DFT results

According to DFT (PBE), Pb$_{6}$SnS$_{7}$ in #148 has a volume of 27.3 Å³ per atom. According to SevenNet-0 (machine-learned potential), Sc3C2Cl in P-3m1 has a volume of 14.6 Å³ per atom. At the DFT (PBE) level, FePtPdNi in #47 shows a volume of 13.7 Å³ per atom. According to PET-OMAD-S (machine-learned potential), ZnSiSb2 in R3m has a volume of 27.3 Å³ per atom. According to SevenNet-l3i5 (machine-learned potential), GeSi$_{5}$C$_{6}$ in #156 has a volume of 10.8 Å³ per atom. According to PET-OMAD-S (machine-learned potential), Zn$_{3}$S$_{2}$Se in #156 has a volume of 20.2 Å³ per atom. According to GFN1-xTB (tight binding), hexagonal Ni$_{2}$Si (5 GPa) has a volume of 11.9 Å³ per atom. Experimentally, Ni2Si (P63/mmc) at ambient pressure has a volume of 10.51 Å³/atom (diffraction). At the PET-OMat-S (machine-learned potential) level, In$_{2}$Ga$_{3}$AlN$_{6}$ in #156 shows a volume of 10.6 Å³ per atom. At the DFT (PBE) level, ordered Cd$_{0.5}$Zn$_{0.5}$Te in #156 shows a volume of 32.8 Å³ per atom. At the optB88-vdW level, ordered W$_{0.5}$Mo$_{0.5}$SeTe in #187 shows a volume of 24.2 Å³ per atom. At the GFN1-xTB (tight binding) level, columbite TiO$_{2}$ ((001) biaxial strain, ε = -1.5%) shows a volume of 9.0 Å³ per atom. Experimentally, unstrained TiO2 (P42/mnm) has a volume of 10.38 Å³/atom (diffraction). According to MACE-MPA-0 (machine-learned potential), TiSi2O6 in C222 (P2 order with 67% unlike pairs) has a volume of 15.9 Å³ per atom.